{"compound": "Co3RhPt2Al8", "space_group": "Cm", "method": "r2SCAN", "cell volume per atom [A^3/atom]": 13.8}
{"compound": "intermetallic LaAg2Al2", "space_group": "P4/nmm, no. 129", "method": "r²SCAN+D3(BJ)-ATM", "cell volume per atom [A^3/atom]": 21.1}
{"compound": "intermetallic FeNi4", "space_group": "C2/m, no. 12", "method": "PET-OMat-S (machine-learned potential)", "cell volume per atom [A^3/atom]": 10.9}
{"compound": "Sc4SbTe3", "space_group": "I4/mmm", "method": "PBEsol", "cell volume per atom [A^3/atom]": 24.5}
{"compound": "francium potassium iodide FrKI2", "space_group": "R-3m, no. 166", "method": "HSE06", "cell volume per atom [A^3/atom]": 53.8}
{"compound": "magnesium zinc indium oxide MgZn2In2O6", "space_group": "Cm, no. 8", "method": "PBEsol", "cell volume per atom [A^3/atom]": 12.7}
{"compound": "intermetallic Co5Pd", "space_group": "P-3m1, no. 164", "method": "MEAM (force field)", "cell volume per atom [A^3/atom]": 11.8}
{"compound": "intermetallic Ta6SnPb", "space_group": "F4132, no. 210", "method": "r2SCAN", "cell volume per atom [A^3/atom]": 18.8}
{"compound": "niobium molybdenum sulfide NbMo3S8", "space_group": "Cm, no. 8", "method": "rVV10", "cell volume per atom [A^3/atom]": 18.7}
{"compound": "Cs2Br2ClF3", "space_group": "P3m1", "method": "r2SCAN", "cell volume per atom [A^3/atom]": 34.8}
{"compound": "intermetallic Ag3Cu2", "space_group": "P4/mmm, no. 123", "method": "EAM (force field)", "cell volume per atom [A^3/atom]": 14.9}
{"compound": "iron cobalt boride Fe2CoB2", "space_group": "P4/mbm, no. 127", "method": "r2SCAN", "remark": "doubtful", "cell volume per atom [A^3/atom]": 8.7}
{"compound": "Pt2Cu5", "space_group": "C2/c", "method": "MEAM (force field)", "cell volume per atom [A^3/atom]": 12.8}
{"compound": "cobalt copper phosphide CoCuP", "space_group": "P4/nmm, no. 129", "method": "r2SCAN", "cell volume per atom [A^3/atom]": 11.3}
{"compound": "potassium praseodymium telluride KPrTe2", "space_group": "R-3m, no. 166", "method": "r2SCAN", "cell volume per atom [A^3/atom]": 38.2, "observed": "volume = 37.21 Å³/atom (diffraction)"}
{"compound": "magnesium germanide Mg2Ge", "space_group": "P-62m, no. 189", "method": "r2SCAN", "cell volume per atom [A^3/atom]": 19.9}